DFT results

## Hg1 Se2 Te4 Zn5 (P3m1, #156)
HSE06 results
calculated smallest direct gap: 0.763 eV
hole mass (harmonic mean over directions): 0.290 m_e

## coesite (SiO₂)
DD-RSH-CAM results
calculated smallest direct gap: 10.59 eV
lab value: SiO2 (P42/mnm): optical gap = 8.75 eV (single crystal, 290 K, optical absorption threshold)

## K4TaNb3N8 (P-4)
HSE06 results
calculated smallest direct gap: 3.288 eV
median energy of the optical transitions: 6.166 eV

## Al7As3Sb4 (R3)
HSE06 results
calculated smallest direct gap: 2.296 eV

## Cl1 Ge1 I1 (Pnma, #62)
HSE06@PBE results
calculated smallest direct gap: 3.237 eV

## S1 Se7 Sn3 Ti1 (P3m1, #156), -1.5% biaxial strain in the (0001) plane
PBEsol0 results
calculated smallest direct gap: 1.459 eV

## Ba2BiCl (R-3m)
HSE06 results
calculated smallest direct gap: 1.548 eV
shear modulus (Hill average): 10.74 GPa
Young's modulus (Hill average): 27.29 GPa
elastic constant C11: 40.64 GPa
elastic constant C12: 16.76 GPa
elastic constant C13: 13.73 GPa

## C7H5BrSe2 (P21)
DD-r2SCANH results
calculated smallest direct gap: 2.576 eV

## Pb2 S1 Sn4 Te5 (P3m1, #156), -1.5% uniaxial strain along [11-20]
PBE0 results
calculated smallest direct gap: 1.131 eV

## O11 P4 Ta2 (P1̄, #2)
GW (G0W0@r2SCAN) results
calculated smallest direct gap: 4.390 eV

## Be1 Cd1 Hg1 S3 (P3m1, #156)
HSE06 results
calculated smallest direct gap: 1.870 eV
hole mass (harmonic mean over directions): 0.445 m_e

## AlIn5As6 (P31m)
B1WC results
calculated smallest direct gap: 0.809 eV

## Ag1 F2 H1 (P6₃/mmc, #194), +2.4% biaxial strain in the (0001) plane
WC results
calculated smallest direct gap: 1.631 eV

## Hg2 S5 Sn1 Zn2 (C222₁, #20)
HSE12s results
calculated smallest direct gap: 1.414 eV

## S2 Te1 Y2 (I4/mmm, #139), on the lattice of Pr2S2Te
r2SCAN+SOC results
calculated smallest direct gap: 1.353 eV

## Pb5S2SeTe2 (I4mm)
LDA results
calculated smallest direct gap: 0.593 eV